We ran DFT-HSE06 on B2MgO6Zr (R-3) and found that its highest vibration at Γ, without the longitudinal shift, in HSE06 is 1258 cm⁻¹, its scattering efficiency of the strongest Raman line above 50 cm⁻¹ in HSE06 is 39.0 10⁻⁹ per cm and steradian, its scattering efficiency of all the Raman lines above 50 cm⁻¹, longitudinal ones aside, in HSE06 is 152.2 10⁻⁹ per cm and steradian and its share of the strongest Raman line in the spectrum's area, in HSE06 is 26 %. When O6Pa2Sr (P-3m1) is calculated with DFT-HSE06, the highest vibration at Γ, without the longitudinal shift, in HSE06 is 749 cm⁻¹, the strength of the strongest infrared line in HSE06 is 5390 km/mol per formula unit, the strength per volume of all the infrared lines in HSE06 is 74.75 km/mol per Å³, the share of the strongest infrared line in the strength of all, in HSE06 is 58 % and the frequency of the strongest infrared line in HSE06 is 272 cm⁻¹. When Suzuki phase CdCl8Na6 is calculated with DFT-HSE06, the highest vibration at Γ, without the longitudinal shift, in HSE06 is 215 cm⁻¹, the strength of the strongest infrared line in HSE06 is 1814 km/mol per formula unit, the strength per volume of all the infrared lines in HSE06 is 5.17 km/mol per Å³, the share of the strongest infrared line in the strength of all, in HSE06 is 97 % and the frequency of the strongest infrared line in HSE06 is 156 cm⁻¹. When monoclinic BiO3Sc is calculated with DFT-HSE06, the highest vibration at Γ, without the longitudinal shift, in HSE06 is 667 cm⁻¹, the strength of the strongest infrared line in HSE06 is 740 km/mol per formula unit, the strength per volume of all the infrared lines in HSE06 is 76.86 km/mol per Å³ and the share of the strongest infrared line in the strength of all, in HSE06 is 14 %. When ilmenite-type MnO3Sn is calculated with DFT-HSE06, the highest vibration at Γ, without the longitudinal shift, in HSE06 is 631 cm⁻¹, the scattering efficiency of the strongest Raman line above 50 cm⁻¹ in HSE06 is 405.6 10⁻⁹ per cm and steradian, the scattering efficiency of all the Raman lines above 50 cm⁻¹, longitudinal ones aside, in HSE06 is 573.4 10⁻⁹ per cm and steradian, the share of the strongest Raman line in the spectrum's area, in HSE06 is 71 % and the frequency of the strongest Raman line in HSE06 is 631 cm⁻¹. When ordered Ga0.2Al0.8Sb (Imm2) is calculated with DFT-HSE06, the highest vibration at Γ, without the longitudinal shift, in HSE06 is 327 cm⁻¹, the scattering efficiency of the strongest Raman line between 150 and 450 cm⁻¹ in HSE06 is 550.1 10⁻⁹ per cm and steradian, the scattering efficiency of all the Raman lines between 150 and 450 cm⁻¹, longitudinal ones aside, in HSE06 is 2910.2 10⁻⁹ per cm and steradian, the share of the strongest Raman line between 150 and 450 cm⁻¹ in the spectrum's area, in HSE06 is 17 % and the strongest Raman line between 150 and 450 cm⁻¹ in HSE06 is 319 cm⁻¹. When Na2O2Pd (Cmc2_1) is calculated with HSE06+D3, the highest vibration at Γ, without the longitudinal shift, in HSE06 is 584 cm⁻¹, the scattering efficiency of the strongest Raman line above 50 cm⁻¹ in HSE06 is 72.1 10⁻⁹ per cm and steradian, the share of the strongest Raman line in the spectrum's area, in HSE06 is 26 %, the scattering efficiency of all the Raman lines above 50 cm⁻¹, longitudinal ones aside, in HSE06 is 282.7 10⁻⁹ per cm and steradian and the frequency of the strongest Raman line in HSE06 is 566 cm⁻¹. We ran DFT-HSE06 on GeHf3O8 (I-42m) and found that its highest vibration at Γ, without the longitudinal shift, in HSE06 is 781 cm⁻¹, its strength of the strongest infrared line in HSE06 is 3577 km/mol per formula unit, its strength per volume of all the infrared lines in HSE06 is 85.13 km/mol per Å³, its share of the strongest infrared line in the strength of all, in HSE06 is 32 % and its frequency of the strongest infrared line in HSE06 is 571 cm⁻¹. When pyrophanite (MnTiO3) (R-3) is calculated with DFT-HSE06, the highest vibration at Γ, without the longitudinal shift, in HSE06 is 699 cm⁻¹, the scattering efficiency of the strongest Raman line above 50 cm⁻¹ in HSE06 is 1303.2 10⁻⁹ per cm and steradian, the scattering efficiency of all the Raman lines above 50 cm⁻¹, longitudinal ones aside, in HSE06 is 2588.8 10⁻⁹ per cm and steradian, the share of the strongest Raman line in the spectrum's area, in HSE06 is 50 % and the frequency of the strongest Raman line in HSE06 is 699 cm⁻¹. In experiments on it, the highest zone-centre phonon is 684 cm⁻¹ (ilmenite, ceramic, 300 K, Raman spectroscopy). We ran DFT-HSE06 on Al2S3 (I4_1md) and found that its highest vibration at Γ, without the longitudinal shift, in HSE06 is 544 cm⁻¹, its scattering efficiency of the strongest Raman line between 150 and 450 cm⁻¹ in HSE06 is 487.1 10⁻⁹ per cm and steradian, its scattering efficiency of all the Raman lines between 150 and 450 cm⁻¹, longitudinal ones aside, in HSE06 is 592.7 10⁻⁹ per cm and steradian, its share of the strongest Raman line between 150 and 450 cm⁻¹ in the spectrum's area, in HSE06 is 70 % and its strongest Raman line between 150 and 450 cm⁻¹ in HSE06 is 317 cm⁻¹. We ran DFT-HSE06 on BaGdO2 (R-3m) and found that its highest vibration at Γ, without the longitudinal shift, in HSE06 is 394 cm⁻¹. When zinc-blende GeSi is calculated with DFT-HSE06, the highest vibration at Γ, without the longitudinal shift, in HSE06 is 423 cm⁻¹, the strength of the strongest infrared line in HSE06 is 1 km/mol per formula unit, the strength per volume of all the infrared lines in HSE06 is 0.02 km/mol per Å³, the share of the strongest infrared line in the strength of all, in HSE06 is 100 % and the frequency of the strongest infrared line in HSE06 is 423 cm⁻¹. Measurements on Si0.5Ge0.5 (diamond-type random alloy, Fd-3m) find a highest zone-centre phonon of 490 cm⁻¹ (film, 300 K, Raman scattering). When Cl8MgNa6 Suzuki phase is calculated with DFT-HSE06, the highest vibration at Γ, without the longitudinal shift, in HSE06 is 275 cm⁻¹, the strength of the strongest infrared line in HSE06 is 1485 km/mol per formula unit, the strength per volume of all the infrared lines in HSE06 is 6.07 km/mol per Å³, the share of the strongest infrared line in the strength of all, in HSE06 is 69 % and the frequency of the strongest infrared line in HSE06 is 169 cm⁻¹. When Cs2F5Sm (Pnma) is calculated with DFT-HSE06, the highest vibration at Γ, without the longitudinal shift, in HSE06 is 425 cm⁻¹, the scattering efficiency of the strongest Raman line above 50 cm⁻¹ in HSE06 is 6.1 10⁻⁹ per cm and steradian, the scattering efficiency of all the Raman lines above 50 cm⁻¹, longitudinal ones aside, in HSE06 is 37.5 10⁻⁹ per cm and steradian, the share of the strongest Raman line in the spectrum's area, in HSE06 is 16 % and the frequency of the strongest Raman line in HSE06 is 406 cm⁻¹. When F6Na2Nb (P4_2/mnm) is calculated with DFT-HSE06, the highest vibration at Γ, without the longitudinal shift, in HSE06 is 604 cm⁻¹, the strength of the strongest infrared line in HSE06 is 632 km/mol per formula unit, the strength per volume of all the infrared lines in HSE06 is 16.83 km/mol per Å³, the share of the strongest infrared line in the strength of all, in HSE06 is 28 % and the frequency of the strongest infrared line in HSE06 is 491 cm⁻¹. When NiP4Si3 (I-42m) is calculated with DFT-HSE06, the highest vibration at Γ, without the longitudinal shift, in HSE06 is 524 cm⁻¹, the strength of the strongest infrared line in HSE06 is 939 km/mol per formula unit, the strength per volume of all the infrared lines in HSE06 is 17.68 km/mol per Å³, the share of the strongest infrared line in the strength of all, in HSE06 is 39 % and the frequency of the strongest infrared line in HSE06 is 517 cm⁻¹. We ran DFT-HSE06 on PbGeO4 (I-4) (remark: relaxed again to a c axis 9% longer than its try's) and found that its highest vibration at Γ, without the longitudinal shift, in HSE06 is 838 cm⁻¹, its strength of the strongest infrared line in HSE06 is 1699 km/mol per formula unit, its strength per volume of all the infrared lines in HSE06 is 32.66 km/mol per Å³, its share of the strongest infrared line in the strength of all, in HSE06 is 44 % and its frequency of the strongest infrared line in HSE06 is 771 cm⁻¹.